Computed values

compound	space group	system	theory	remark	highest-frequency Γ mode without LO–TO splitting [cm⁻¹]	experiment
ordered Sn0.125Si0.875C	No. 156	-	PET-OMat-S+D3(BJ) (machine-learned potential)	without LO-TO splitting	920	-
TiN (titanium nitride)	No. 194	-	PBEsol	without LO-TO splitting	715	-
ordered Ga0.5Al0.5N	No. 156	-2% biaxial strain parallel to (0001)	PBE	without LO-TO splitting	772	-
CaAgAs (calcium silver arsenide)	No. 189	+1.6% biaxial strain parallel to (0001)	PBE	without LO-TO splitting	218	-
theta-Al2O3	No. 12	+3% biaxial strain parallel to (001)	rigid-ion Morse (force field)	without LO-TO splitting	904	unstrained Al2O3 (corundum, R-3c): highest zone-centre phonon = 751 cm⁻¹ (ceramic, Raman backscattering)
SrPbTi2O6 (strontium lead titanium oxide)	No. 123	+0.75% biaxial strain parallel to (001)	PET-MAD-S 1.6 (machine-learned potential)	without LO-TO splitting	719	-
ZrO2	P42/nmc	+2.4% biaxial strain in the (001) plane	PBEsol	without LO-TO splitting	626	unstrained ZrO2 (tetragonal, P42/nmc): highest zone-centre phonon = 648 cm⁻¹ (powder, Raman spectroscopy)
chalcopyrite AgInS2	-	-1% biaxial strain parallel to (110)	r2SCAN	without LO-TO splitting	327	-